Calculated properties

CrFeO3 [R3c]
functional: HSE06
calculated smallest direct gap: 3.180 eV
largest spin moment on one atom: 4.140 μB
experiment: CrFeO3 (alloy, R-3c): band gap = 1.67 eV (diffuse reflectance at room temperature)

Hg2SSe [P3m1], -2.4% biaxial strain in the (0001) plane
functional: PBEsol
volume: 27 Å³ per atom

CdZnS2 [R3m]
functional: Stillinger-Weber (force field)
lowest optical phonon at the zone centre (negative if imaginary): 98.43 cm⁻¹

KBe2BO3F2 [R-3c]
functional: PBEsol
energy relative to the R32 structure: 0.000 meV/atom

K2TaNbO6 [Amm2]
functional: SevenNet-l3i5 (machine-learned potential)
volume: 13 Å³ per atom

CdHgO2 [P4/mmm]
functional: LDA
density of states within about 0.2 eV of the Fermi level: 0.166 states/eV per atom
mean Fermi velocity: 3.632 10⁵ m/s

TiGe [F-43m]
functional: PBEsol+SOC
calculated band gap: 0.2 eV

orthorhombic CsAlH4
functional: HSE06
calculated band gap: 6.2 eV

Ir3Ge7-type Mo3Sb7, at 3 GPa
functional: r²SCAN
volume: 22 Å³ per atom

SrCaPI [Pmm2]
functional: HSE06+D3(BJ)+SOC
calculated band gap: 1.5 eV

KLaCd2O4 [P4/mmm], +0.5% uniaxial strain along [100]
functional: PBEsol
calculated band gap: 0.0 eV

delta′-NbN, started as NiAs type
functional: MS2
calculated band gap: 0.0 eV
experiment: NbN (phase not stated): band gap = 0 eV (a metal, no gap)

TiZr2S6, sheet, -2.4% uniaxial strain in its plane, at right angles to a shortest lattice vector
functional: HSE03
ionization potential: 6.4 eV

tetragonal BaO2 [I4/mmm], -2% biaxial strain in the (110) plane
functional: PBE
volume: 17 Å³ per atom
experiment: unstrained BaO2 (I4/mmm): volume = 16.33 Å³/atom (diffraction)

γ-Ge3N4
functional: PBEsol
lowest optical phonon at the zone centre (negative if imaginary): 149.0 cm⁻¹
mean electronic relative permittivity: 6.934
long-wavelength refractive index (mean over directions): 2.633
birefringence (extraordinary less ordinary index): 0.000
experiment: refractive index = 2.4 (Brillouin scattering combined with laser ultrasonics)

ScYN2 [P3m1], on the lattice of ScInN2
functional: PBE
calculated band gap: 2.7 eV

HfV6Al6 [P6/mmm]
functional: PBE
net magnetic moment: 0.0 μB per atom

AlVO4 [P-42_1m], at 4 GPa
functional: PBE0
calculated smallest direct gap: 2.954 eV

CsGeI2Br [P4/mmm]
functional: PBEsol
elastic constant C33: 52.71 GPa
elastic constant C44: 10.21 GPa
Poisson's ratio (Hill average): 0.260
longitudinal speed of sound in a polycrystal: 2.941 km/s
transverse speed of sound in a polycrystal: 1.675 km/s
elastic Debye temperature: 164.9 K

Pb2HfSnO6 [P4/mmm]
functional: LDA
mean electron effective mass: 0.27 electron masses

ScAlO3 [R3], R3 order with 50% unlike pairs
functional: rigid-ion Morse (force field)
shear modulus (Hill average): 96.73 GPa
Young's modulus (Hill average): 255.3 GPa
highest zone-centre vibration of the computed cell: 856.5 cm⁻¹
energy relative to the R3c order: 12.47 meV/atom
Poisson's ratio (Hill average): 0.320
longitudinal speed of sound in a polycrystal: 9.617 km/s
experiment: ScAlO3 (perovskite, Pnma): shear modulus = 140 GPa (isotropic aggregate), longitudinal speed of sound = 10.08 km/s (isotropic aggregate value)

Cu2CdSnO4 [P-3m1], -0.75% biaxial strain in the (0001) plane
functional: PBEsol
spin polarisation near the Fermi level: -34.29 %
largest spin moment on one atom: 0.175 μB
energy relative to the unstrained cell: 0.763 meV/atom
mean in-plane stress, positive in tension: -0.909 GPa

GeSiC2 [P3m1]
functional: r²SCAN
remark: without LO-TO splitting
highest zone-center phonon frequency: 813 cm⁻¹

WHfSe2Te2 [P-6m2], +2% uniaxial strain along [11-20]
functional: PBEsol
density of states within about 0.2 eV of the Fermi level: 0.322 states/eV per atom